Formula, Space group, Case, Method, Calculated smallest direct gap [eV], experiment
Rb2SF4Cl2, "I4/m, no. 87", -, PBEsol+D3(BJ), 2.229, -
CsNa2Bi, Pmmn, -1.5% uniaxial strain along [010], HSE12s, 0.468, -
ordered YSc0.5In0.5N2, "P4mm, no. 99", biaxially strained by +1% in the (001) plane, TASK, 1.418, -
ordered In0.5Ga0.5N, "P3m1, no. 156", -3% axial strain in the [0001] direction, LDA, 0.479, "In0.5Ga0.5N (alloy, wurtzite, P63mc): band gap 1.75 eV (film, 295 K, optical absorption)"